compound  space group  case  method  remark  result  experiment
KTaO3  Pm-3m  Pd substituting for Ta, 1 in 7  HSE06  doubtful: the moment doesn't fit the electron count, so bands are partly filled on this k-mesh  calculated widest gap near the Fermi level 2.917 eV; calculated gap between filled and empty levels 0.000 eV; net spin moment of the cell 0.507 μB; largest spin moment on one atom 0.031 μB  undoped KTaO3 (Pm-3m): band gap 3.6 eV (powder, diffuse reflectance absorption spectroscopy)
ordered Cd0.75Zn0.25Se0.75Te0.25  Pm  In-for-Zn substitution, 1/4 substitution  HSE06  -  calculated widest gap near the Fermi level 1.351 eV; calculated gap between filled and empty levels 0.000 eV  -
NaCoNi2O6  C2/m  N substituting for O (site 1 of 2), 1 in 30  HSE06  -  calculated widest gap near the Fermi level 2.106 eV; calculated gap between filled and empty levels 2.106 eV; net spin moment of the cell 1 μB; largest spin moment on one atom 0.442 μB  -
Ge8Si3Sn  Cm  neutral Ge on the Si site (next to 3 Ge and 1 Si), supercell of 24 atoms  HSEsol  -  calculated widest gap near the Fermi level 0.629 eV; calculated gap between filled and empty levels 0.629 eV  -
Cd3Zn3Se2Te4  P3m1  Hg substituting for Cd (site 1 of 3), 1 in 12  r2SCAN  -  calculated widest gap near the Fermi level 0.645 eV; calculated gap between filled and empty levels 0.645 eV  -
At4Hf  P-1  neutral vacancy on the At sublattice (1-fold site), supercell of 30 atoms  HSE06+D3(BJ)  -  calculated widest gap near the Fermi level 1.265 eV; calculated gap between filled and empty levels 1.265 eV; net spin moment of the cell 1 μB; largest spin moment on one atom 0.326 μB  -
gallium aluminum sulfide GaAlS3  Pnma  neutral Al on the Ga site, supercell of 40 atoms  GW (G0W0@PBE)  -  calculated widest gap near the Fermi level 4.093 eV; calculated gap between filled and empty levels 4.093 eV  -
MgSiO3 post-perovskite  Cmcm  Be substituting for Mg, 1 in 6  mBJ  -  calculated widest gap near the Fermi level 6.816 eV; calculated gap between filled and empty levels 6.816 eV  undoped MgSiO3 (enstatite, Pbca): band gap 8.8 eV (300 K, normal-incidence specular reflectance)